DFT results

* cubic barium aluminum tantalate (Ba2AlTaO6) (Fm-3m): GGA-PBEsol volume per atom 12.5 A^3/atom
* monoclinic Pt5 Rh1 (C2/m), +2.4% uniaxial strain along [100]: HSEsol volume per atom 14.6 A^3/atom
* monoclinic Ba1 O12 Sr1 Ta4 (P2/m): GGA-PBEsol volume per atom 13.5 A^3/atom
* Cu3PSe4 (P-43m): LDA volume per atom 19.9 A^3/atom [experiment: Cu3PSe4 (Pmn21): volume 20.39 Å³/atom (diffraction)]
* Si5C3 (R3m), +2% uniaxial strain along [0001]: HSE12s volume per atom 12.2 A^3/atom
* hexagonal In1 N2 V4 Zn1 (P-6m2): HSE volume per atom 12.1 A^3/atom
* rhombohedral In1 S1 Ti2 (R3m): r²SCAN volume per atom 17.7 A^3/atom
* Heusler ZrPd2Al (Fm-3m), +3% biaxial strain in the (001) plane: MACE-MPA-0 (machine-learned potential) volume per atom 17.1 A^3/atom
* cubic P1 Pd1 Ru1 (F-43m): LDA volume per atom 13.9 A^3/atom
* tetragonal Hg1 Te5 Zn4 (I-4m2): GGA-PBEsol volume per atom 29.1 A^3/atom
* monoclinic Cd6 S3 Se1 Te2 (C2): r²SCAN volume per atom 29.0 A^3/atom
* monoclinic bismuth selenide (Bi2Se3) (P21/m), -4.5% biaxial strain in the (100) plane: SCAN+rVV10 volume per atom 29.2 A^3/atom [experiment: unstrained Bi2Se3 (R-3m): volume 28.38 Å³/atom (diffraction)]
* Mg2ZnCdTe4 (Pm), -2.4% biaxial strain in the (001) plane: OFR2 volume per atom 31.1 A^3/atom
* trigonal Hg3 S4 Se2 Zn3 (P3m1): PET-MAD-S 1.6 (machine-learned potential) volume per atom 23.8 A^3/atom
* orthorhombic Mo3 Ti1 (Immm): LDA volume per atom 15.1 A^3/atom
* Mo6PtIr (Pm-3): BEEF-vdW volume per atom 15.7 A^3/atom
* CsCl-type PdIn: LAK volume per atom 18.8 A^3/atom
* orthorhombic Ca2 Ni2 Zn1 (Immm): SevenNet-l3i5 (machine-learned potential) volume per atom 19.3 A^3/atom
* monoclinic S4 Se2 Te1 Zn7 (Cm): HSE volume per atom 22.0 A^3/atom
* tetragonal Cu1 Hf1 Pd2 (I4/mmm): optB88-vdW volume per atom 15.6 A^3/atom
* trigonal Mg2 S3 Te1 Zn2 (P3m1): WC volume per atom 23.7 A^3/atom
* monoclinic S3 Te1 Zr2 (Pm): rVV10 volume per atom 25.7 A^3/atom
* MgHgO2 (R-3m): r2SCAN+D3(BJ) volume per atom 13.1 A^3/atom
* tetragonal Ca2 Li1 N1 Rh1 (P4/mmm): PET-OMat-S (machine-learned potential) volume per atom 19.6 A^3/atom